Calculated properties

| formula | symmetry | system | method | remark | result | lab value |
|---|---|---|---|---|---|---|
| δ-TaN | Fm-3m | - | GGA-PBE | - | bulk elastic modulus 330 GPa | TaN (P-6m2): bulk modulus 351 GPa (powder, in situ high-pressure X-ray diffraction) |
| MgCdHgO3 | Cmc21 | - | PET-OMat-S (machine-learned potential) | - | atomic volume 15.8 Å3/atom | - |
| gray selenium (Se) | - | - | optB88-vdW | - | electron effective mass 0.13 m_e | - |
| cubic CsI6RbTe | F-43m | +4.5% uniaxial strain along [001] | LDA | - | atomic volume 41.9 Å3/atom | - |
| NiAs-type manganese(II) selenide | - | - | GGA-PBE | without LO-TO splitting | highest phonon wavenumber at q = 0 (without LO–TO splitting) 192 cm^-1 | - |
| BiSb3Se2Te4 | Cm | +2.25% uniaxial strain along [010], other dimensions held | HSE06@PBE | doubtful: the step to a band edge, which was taken from another method's bands, may not hold here | calculated VBM–CBM gap 0.00 eV | - |
| PdIn | Pm-3m | - | GGA-PBEsol | - | a 3.248 Å; calculated density 10.72 g cm⁻³; average distance from each atom to its closest neighbor 2.813 Å | a = 3.249 Å (B2) |
| monoclinic ordered Sb2Se1.5Te1.5 | Pm | - | PBE+D3(BJ) | - | a 11.66 Å; unit-cell edge length b 4.104 Å; c lattice constant 12.21 Å; calculated density 6.290 g cm⁻³; average distance from each atom to its closest neighbor 2.774 Å; conventional unit-cell parameter β 90.17 ° | - |
| trigonal hafnium diselenide | P-3m1 | on the lattice of HfS2 | revTPSS | - | density of states within about 0.2 eV of the Fermi energy 0.110 states/eV per atom | - |
| cubic HfPtSi | F-43m | - | HSE | - | calculated lowest direct bandgap 2.847 eV | - |
| AlPS4 | - | sheet, on the lattice of CrPS4 | HSE | - | calculated VBM–CBM gap 3.20 eV | - |
| orthorhombic AgCuHgI4 | P222 | +2.4% biaxial strain in the (100) plane | WC | - | calculated lowest direct bandgap 0.520 eV | - |
| hexagonal In3RbSe2 | P6/mmm | - | PET-OMAD-S (machine-learned potential) | - | bulk elastic modulus 29 GPa | - |
| orthorhombic HfPb2S6Ti | Pmm2 | - | PBEsol+U | doubtful: it relaxed to a cell whose proportions differ from the given one's by over 8% | electron effective mass 0.43 m_e | - |
| NaTl-type CdLi | Fd-3m | - | AM05 | - | single-crystal elastic constant C44 39.36 GPa; VRH Poisson's ratio 0.306 | - |
| orthorhombic Ir5Ru3 | Amm2 | +1.2% biaxial strain in the (001) plane | r²SCAN | - | atomic volume 14.2 Å3/atom | - |
| cubic silver(I) oxide | Pn-3m | - | GGA-PBE | without LO-TO splitting | highest phonon wavenumber at q = 0 (without LO–TO splitting) 514 cm^-1 | highest zone-centre phonon 540 cm⁻¹ (powder, 300 K, far-infrared absorption) |
| rock-salt zirconium mononitride | - | +4.5% biaxial strain in the (110) plane | GGA-PBEsol | - | density of states within about 0.2 eV of the Fermi energy 0.331 states/eV per atom; mean Fermi velocity ⟨v_F⟩ 9.914 10⁵ m/s; strain energy per atom 69.79 meV/atom; mean biaxial stress (tension positive) 19.96 GPa | - |
| orthorhombic O4TaV | Cmmm | - | r²SCAN | - | total density of states (TDOS) at E_F 0.326 states/eV per atom; spin polarisation of the electronic states near the Fermi level 100 %; maximum local spin moment 1.832 μB | - |
| rhombohedral CdHgSSe | R3m | - | revPBE | without LO-TO splitting | highest phonon wavenumber at q = 0 (without LO–TO splitting) 257 cm^-1 | - |
| monoclinic CaCd4Sb4Ti | P2/m | -2.4% uniaxial strain along [010] | GGA-PBEsol | - | total magnetic moment per atom 0.18 μB per atom | - |
| cubic EuMg | Pm-3m | - | PET-OMat-S (machine-learned potential) | - | atomic volume 32.0 Å3/atom | - |
| PtSe4Sn | - | freestanding sheet, +2% biaxial strain in its plane | GGA-PBEsol | - | lowest zone-center optical phonon frequency (negative if imaginary) 76.76 cm^-1 | - |
| cubic RbPbI3 | Pm-3m | - | MACE-MPA-0+D3(BJ) (machine-learned potential) | without LO-TO splitting | highest phonon wavenumber at q = 0 (without LO–TO splitting) 78 cm^-1 | - |
| Ir2P | Fm-3m | - | PET-OMat-S (machine-learned potential) | - | E_form -0.41 eV atom⁻¹ | - |
| tetragonal strontium aluminum niobate | P4/mmm | - | B3LYP | - | calculated lowest direct bandgap 2.741 eV | - |
| orthorhombic GeHf4O16SiSn2 | Pmmm | +1% uniaxial strain along [010] | GGA-PBE | - | hole effective mass (harmonic mean over directions) 1.766 m_e; strain energy per atom 1.058 meV/atom; uniaxial stress (tension positive) 3.054 GPa | - |
| ordered PbTe0.5Se0.5 | - | freestanding sheet | HSE06@PBE | doubtful | EA 3.21 eV | - |
| cubic gallium(III) arsenide | F-43m | on the lattice of GaP | PBE0 | - | calculated VBM–CBM gap 2.52 eV | unstrained GaAs (zincblende, F-43m): band gap 1.42 eV (298 K) |
| α-PbO2-type SnO2 | Pbcn | - | SevenNet-0 (machine-learned potential) | without LO-TO splitting | highest phonon wavenumber at q = 0 (without LO–TO splitting) 691 cm^-1 | SnO2 (P42/mnm): highest zone-centre phonon 781 cm⁻¹ (Raman) |
| orthorhombic ordered Hf0.5Zr0.5S2 | Pmmn | - | GGA-PBE | - | calculated VBM–CBM gap 0.83 eV | - |
| monoclinic GeIn2O7Si | Cm | -1.5% biaxial strain in the (001) plane | GGA-PBEsol | - | atomic volume 12.3 Å3/atom | - |